First-principles data

With LDA, we obtain for SnGa₃Ca₃Ge₂H₃ (space group R3, #146) a volume of 17.2 Å³ per atom.
With LDA, we obtain for TaTiCN (space group P4/mmm, #123) (remark: without LO-TO splitting) a top optical phonon of 642 cm⁻¹.
With r2SCAN, we obtain for VHfN₂ (space group R3m, #160) a net moment of 0.37 μB per atom.
Calculations on α-Li₂O (biaxial ε_∥ = -2%, (001) plane) with LDA yield a volume of 7.6 Å³ per atom. When unstrained Li2O (Fm-3m) is measured, the volume is 8.22 Å³/atom (diffraction).
With RPBE, we obtain for Al₃NiAg (space group P3m1, #156) a density of states within about 0.2 eV of the Fermi level of 0.197 states/eV per atom.
With HSE06, we obtain for zinc-blende BeTe (+2% strain applied along the [111] axis) a calculated smallest direct gap of 4.154 eV. When unstrained BeTe (zinc blende, F-43m) is measured, the smallest direct gap is 4.1 eV (300 K, optical reflection).
Calculations on α-Ti (space group P63/mmc) (-0.8% biaxial strain in the (0001) plane) with PET-MAD-S 1.6 (machine-learned potential) (remark: without LO-TO splitting) yield a top optical phonon of 188 cm⁻¹.
With PET-OMAD-S (machine-learned potential), we obtain for BAsO4 (space group I-4) (on the lattice of BPO4) a shear modulus (Hill average) of 44.47 GPa, a Young's modulus (Hill average) of 110.8 GPa, an elastic constant C11 of 135.3 GPa, an elastic constant C12 of 7.07 GPa, an elastic constant C13 of 65.93 GPa and an elastic constant C33 of 120.8 GPa.